First-principles data

AgFeO2 (silver iron oxide) (P6_3/mmc), UUDD spin arrangement by r²SCAN → largest spin moment on one atom 3.842 μB
Cr2AgSe4 (Fd-3m), spin-parallel state by GGA-PBEsol → largest spin moment on one atom 2.802 μB, density of states within about 0.4 eV of the Fermi level 0.409 states/eV per atom, spin polarisation near the Fermi level 62.79 %
CuV2O6 (copper(II) metavanadate) (P-1), +2% [001] uniaxial strain by r²SCAN → largest spin moment on one atom 0.665 μB, energy relative to the unstrained cell 0.993 meV/atom, uniaxial stress, positive in tension 1.258 GPa [measured: unstrained CuV2O6 (triclinic, P-1): ordered moment 0.7 μB (for Cu, 0 K, powder neutron diffraction with NMR extrapolation)]
Li2NiBr5 (Cm) by HSE12 → largest spin moment on one atom 1.149 μB
CoIn2SiO6 (R3) by GGA-PBEsol → largest spin moment on one atom 2.560 μB
Pu2O2S (P-3m1) by HSE12s → largest spin moment on one atom 4.340 μB
K2NaFeBr6 (Fm-3m) by mBEEF (remark: not the ground state) → largest spin moment on one atom 3.951 μB
Pu2O2Te (P-3m1) by TASK → largest spin moment on one atom 5.155 μB
SrMnIn3 (Pm-3m) by GGA-PBEsol → largest spin moment on one atom 2.323 μB
CsMnCoCl6 (P312) by HSE → largest spin moment on one atom 4.614 μB
GdY3Al4O12 (Pm) by r²SCAN → largest spin moment on one atom 6.921 μB
Mg2FeO4 (Cmmm), 120° spin spiral by HSE → largest spin moment on one atom 2.069 μB
GdCuSTe (R-3m), +1% [0001] uniaxial strain by HSE → largest spin moment on one atom 6.870 μB
Cr2Ga2SeS5 (Cm), magnetic moments reversed on every other (001) plane by r2SCAN+rVV10 → largest spin moment on one atom 3.043 μB, energy relative to the ferromagnetic start 13.22 meV per Cr atom
Ba4NiTaO8 (Cmmm) by B3PW91 → largest spin moment on one atom 0.992 μB
Eu2H3Cl (P-3m1) by M06-SX → largest spin moment on one atom 6.786 μB
Fe7TlN2 (P4/mmm) by HSE → largest spin moment on one atom 2.914 μB
CsOsF6 (R-3m), +0.5% uniaxial strain along [1-100] by DD-RSH-CAM → largest spin moment on one atom 2.559 μB
ErSeBr (Pmmn) by rVV10 (remark: not the ground state) → largest spin moment on one atom 2.787 μB
MnRh3Ga2 (P-3m1), spin-parallel state by OFR2 → largest spin moment on one atom 3.700 μB
Nb2Re2Se5Te3 (P3m1), at the lattice parameters of Pt2Re2Se5Te3 by HSE (remark: doubtful) → largest spin moment on one atom 0.888 μB
RuF2Cl2 (Cmmm) by HISS (remark: not the ground state) → largest spin moment on one atom 1.394 μB
Chevrel-phase NpMo6Se8 (R-3) by MGGAC → largest spin moment on one atom 3.417 μB
MnTcF6 (Fm-3m), ferromagnetic configuration by WC → largest spin moment on one atom 4.498 μB